| Crystal | Symmetry | Method | Volume [Å3/atom] | expt. |
|---|---|---|---|---|
| Sc3SnB | Pm-3m, No. 221 | r2SCAN+rVV10 | 19.9 | volume 19.10 Å³/atom (diffraction) |
| Cd2GeSiP4 | I-4 | HSE06 | 21.9 | - |
| La2CrO6 | C2/c | r²SCAN | 14.2 | volume 14.26 Å³/atom (diffraction) |
| zircon-type titanium orthosilicate | - | HSE06 | 9.6 | - |
| TmCu2Ge2 | I4/mmm | r2SCAN+rVV10 | 16.1 | volume 16.46 Å³/atom (diffraction) |
| PmMgIn2 | Fm-3m, No. 225 | r2SCAN+rVV10 | 25.2 | - |
| Y2Ir2In | Immm, No. 71 | r²SCAN | 21.5 | - |
| Sc2TaC2 | P-3m1 | r²SCAN | 14.4 | - |
| Li2CuW2O8 | P-1 | r2SCAN+U | 10.7 | volume 10.64 Å³/atom (diffraction) |
| CaHfGeO5 | C2/c | r²SCAN | 13.3 | - |
| Sc2Pd3Ga | P-3m1, No. 164 | r²SCAN | 16.6 | - |
| Ca5ZnO6 | C2/m, No. 12 | r²SCAN | 13.1 | - |
| Sc4Zr3O12 | P-1 | r²SCAN | 11.7 | - |
| Rb2PdP2 | Cmcm, No. 63 | r²SCAN | 28.9 | - |
| In2SbTe | P4/mmm, No. 123 | r²SCAN | 29.0 | - |
| Li3Mg4Ni | P4/mmm | r²SCAN | 18.2 | - |
| Zr3O | Cmmm, No. 65 | r²SCAN | 17.8 | Zr3O (R-3c): volume 17.83 Å³/atom (diffraction) |
| Ba2Ta15O32 | R-3, No. 148 | r²SCAN | 12.8 | volume 12.61 Å³/atom (diffraction) |
| vanadium aluminum carbide MAX phase | - | r2SCAN+rVV10 | 11.8 | - |
| Mo12NiSi3 | Pmmm, No. 47 | r2SCAN+rVV10 | 14.4 | - |
| CaRh6As4 | P-6m2 | r²SCAN | 15.5 | volume 15.33 Å³/atom (diffraction) |
| double perovskite Pb2MgTeO6 | Fm-3m, No. 225 | r²SCAN | 12.7 | volume 12.79 Å³/atom (diffraction) |
| Ca2PtN2 | Immm | r²SCAN | 15.0 | - |
| V3Al2O | P4_132, No. 213 | PBEsol | 11.8 | - |
| Sn2GeSi | I-42d | r²SCAN | 27.9 | - |
| SrBe13 | Fm-3c, No. 226 | r²SCAN | 10.1 | - |
| Ni6Ge2B | P-62m, No. 189 | r²SCAN | 10.6 | - |
| α-Ta5Si3 | I4/mcm | r²SCAN | 15.8 | volume 15.44 Å³/atom (diffraction) |
| BaYAgSe3 | Cmcm | r2SCANh | 27.2 | volume 26.36 Å³/atom (diffraction) |
| Nb13In3 | Amm2, No. 38 | r²SCAN | 18.7 | - |
| Cs2AgZn2 | R-3m, No. 166 | r²SCAN | 42.3 | - |
| ordered PbHf0.25Ti0.75O3 | I4mm, No. 107 | HSE06 | 13.6 | - |